Computed values

vdW-DF gives Hf2S4Se2Sn (space group P-3m1) a formation energy from the elements of -1.4 eV/atom. MACE-MPA-0 (machine-learned potential) gives AuBaMg2Pt (space group I4mm) an arithmetic mean of the Voigt and Reuss shear moduli of 20.77 GPa, a Young's modulus E in the Hill approximation of 54.30 GPa, an elastic constant C11 of 70.78 GPa, an elastic constant C12 of 33.79 GPa, an elastic constant C13 of 37.62 GPa and an elastic constant C33 of 63.52 GPa. AM05 predicts that AgI4InRb2 (space group P2/m) (remark: doubtful) has a reciprocal of the direction-averaged inverse hole effective mass of 1.031 m0. HSE06 predicts that BaY2S3 (space group P-3m1) has a computed VBM–CBM gap of 0.0 eV. PBEsol+DMFT predicts that C3TaTiV (space group C2) has a largest paramagnetic-state d-shell local moment at long times of 0.174 μ_B, a largest equal-time local magnetic moment of any d shell of 1.753 μ_B and a quasiparticle mass enhancement factor m*/mb of 1.154. HSE06 gives AsCd2I (space group I-42d) a computed VBM–CBM gap of 1.5 eV. SCAN+rVV10 gives Sc2SeS (space group R3m) a density of states within about 0.2 eV of the Fermi energy of 0.469 states/eV per atom and an avg. Fermi velocity vF of 2.965 10⁵ m/s. PET-OMat-S (machine-learned potential) predicts that CaAuPdGe2 (space group I-4m2) (remark: without LO-TO splitting) has a highest phonon wavenumber at q = 0 (without LO–TO splitting) of 231 cm^-1. HSE06 predicts that SrCaCdAsSb (space group Cmc21) (+2% uniaxial strain along [100], other dimensions held) has a computed VBM–CBM gap of 1.2 eV. HSE06 predicts that CrPdFe4 (space group F-43m) has a net spin moment of 2.7 μB per atom. r2SCAN+D4 gives ClHOTh (space group R-3m) a static dielectric constant κ of 11. PBEsol predicts that HgPbSeTe (space group P3m1) (on the lattice of CdHgSeTe) (remark: doubtful: a control may not isolate what it is meant to, or may not be quite as described) has a lowest Γ-point phonon frequency excluding acoustic modes (imaginary reported as negative) of -25.84 cm^-1. When H2O6P2Zr (P-3m1) is measured, the volume is 12.89 Å³/atom (diffraction). rVV10 predicts that H2O6P2Zr (space group P-3m1) has a volume of 13 A^3/atom. HISS gives OsP4Si4 (space group P1) a computed VBM–CBM gap of 2.4 eV. HSE06 predicts that ZrMo2C (space group Cmmm) (on the lattice of ZrTa2C) has a density of states within about 0.2 eV of the Fermi energy of 0.680 states/eV per atom and an avg. Fermi velocity vF of 3.572 10⁵ m/s. r²SCAN gives Ca5Mg (space group P-6m2) a ρλ along the c-axis of 14.16 10⁻¹⁶ Ω m².